| Formula | Symmetry | Case | Method | Result | observed |
|---|---|---|---|---|---|
| SrSnO3 | Imma | +2.4% uniaxial strain along [100] | DFT (PBE) | mean atomic volume 14.0 Å³/atom | unstrained SrSnO3 (Pnma): volume = 13.13 Å³/atom (diffraction) |
| tetragonal Ge2SbScTe2 | No. 99 | (001) plane strained biaxially by -1% | DFT (PBEsol) | ε_⊥ (normal to the (001) plane) 0.979 % | - |